DFT results

In2AlBSb4 (space group Cm) by r²SCAN → volume per atom 29.0 Å3/atom
AlGa₄In₃As₈ (space group Pm), (001)-plane biaxial strain: -2% by GGA-PBE → volume per atom 25.1 Å3/atom
SnSi4Ge5 (space group I-4m2) by PET-OMat-S (machine-learned potential) → volume per atom 23.4 Å3/atom
orthorhombic SRO, (100)-plane biaxial strain: -1.2% by r²SCAN → volume per atom 12.0 Å3/atom [observed: unstrained SrRuO3 (Pnma): volume 12.08 Å³/atom (diffraction)]
AlB₅N₃P₃ (space group P-6m2) by rev-vdW-DF2 → volume per atom 12.9 Å3/atom
BiSbSTe₂ (space group R3m), (0001)-plane biaxial strain: -1.2% by PBE+D3(BJ) → volume per atom 29.1 Å3/atom
scandium(III) selenide (space group Pnma), (100)-plane biaxial strain: +2% by PET-OMat-S (machine-learned potential) → volume per atom 22.0 Å3/atom
Co₂FeMn (space group P4/mmm) by GGA-PBEsol → volume per atom 11.1 Å3/atom
PdNiGe2 (space group Pmn21) by SevenNet-l3i5 (machine-learned potential) → volume per atom 15.1 Å3/atom
L12 yttrium trialuminide by GGA-PBEsol → volume per atom 18.8 Å3/atom
In₃LuO₆ (space group Cm) by GGA-PBE → volume per atom 13.9 Å3/atom
rock-salt AgCl (space group Fm-3m), at 1 GPa by r²SCAN → volume per atom 20.9 Å3/atom [observed: AgCl (Fm-3m) at ambient pressure: volume 21.33 Å³/atom (diffraction)]
YScN₂ (space group I4₁/amd) by PET-OMAD-S (machine-learned potential) → volume per atom 12.8 Å3/atom
ZnAl (space group R-3m), +2% biaxial strain in the (0001) plane by DFT-LDA → volume per atom 15.0 Å3/atom
SrSbSe₂F (space group P4/nmm) by r2SCAN+D3(BJ) → volume per atom 23.8 Å3/atom
Nb₃Zr₃C₄ (space group P3m1), under 5 GPa by MACE-MPA-0 (machine-learned potential) → volume per atom 14.3 Å3/atom
LiInS (space group P4/mmm) by AM05 → volume per atom 22.0 Å3/atom
Ti₂ZrSr₃O₉ (space group Cmmm), (001)-plane biaxial strain: -0.75% by r²SCAN → volume per atom 12.6 Å3/atom
Pb₃Hf₃C₄Ge₂ (space group P3m1) by r2SCAN+rVV10 → volume per atom 19.7 Å3/atom
SnGe₂SiO₈ (space group Imm2), (100)-plane biaxial strain: +3% by MACE-MPA-0 (machine-learned potential) → volume per atom 10.5 Å3/atom
MgCd2ZnTe4 (space group Pm), at 6 GPa by GGA-PBEsol → volume per atom 28.6 Å3/atom
W₂Ta₂Ge₃Si₅ (space group Pm), +3.6% axial strain in the [001] direction by r²SCAN → volume per atom 14.9 Å3/atom
zinc telluride (space group R3m) by bond-order (force field) → volume per atom 27.4 Å3/atom [observed: ZnTe (F-43m): volume 28.22 Å³/atom (diffraction)]
nickel monosilicide (space group Fm-3m) by GFN1-xTB (tight binding) → volume per atom 14.5 Å3/atom [observed: NiSi (Pnma): volume 12.10 Å³/atom (diffraction)]
zinc tin nitride (space group R3m) by GGA-PBEsol → volume per atom 13.5 Å3/atom
Ga5Al3Se8 (space group P3m1), -2% biaxial strain in the (0001) plane by PBE+D3(BJ) → volume per atom 23.8 Å3/atom
CoNi3Si8 (space group Pmmm), at 15 GPa by GGA-PBEsol → volume per atom 11.9 Å3/atom
defect chalcopyrite zinc indium selenide by GGA-PBEsol → volume per atom 26.5 Å3/atom [observed: volume 26.60 Å³/atom (diffraction)]
Al₂Sc₃N₅ (space group R-3m) by PET-OMat-S+D3(BJ) (machine-learned potential) → volume per atom 10.0 Å3/atom
SnSi₅ (space group P3m1) by r²SCAN → volume per atom 22.4 Å3/atom
In₄Se₃S (space group R3m), under 4 GPa by CHGNet 0.3.0+D3(BJ) (machine-learned potential) (remark: doubtful: it relaxed to a cell whose proportions differ from the given one's by over 8%) → volume per atom 24.8 Å3/atom
In₂SbBr (space group P-6m2) by DFT-LDA → volume per atom 31.2 Å3/atom